Simulation summary

* LaCu6Ti4Ru4O24 in Pmm2: r2SCAN V/N 10.4 Å^3/atom
* Ir16Si31 in I-43m: r2SCAN V/N 15.4 Å^3/atom
* K5PS in P6_3/mmc: r2SCAN+rVV10 V/N 34.3 Å^3/atom
* tenorite (CuO): r2SCAN+U+rVV10 V/N 10.3 Å^3/atom [experiment: volume = 10.13 Å³/atom (diffraction)]
* ZnInAsSe3 in Pmn2_1: r2SCAN+rVV10 V/N 26.6 Å^3/atom
* BaPdSi in P2_13: r2SCAN V/N 25.1 Å^3/atom
* AgHf3Te6 in P-31m: r2SCAN+rVV10 V/N 29.0 Å^3/atom
* MnNb7S16 in Pmma: r2SCAN+rVV10 V/N 19.3 Å^3/atom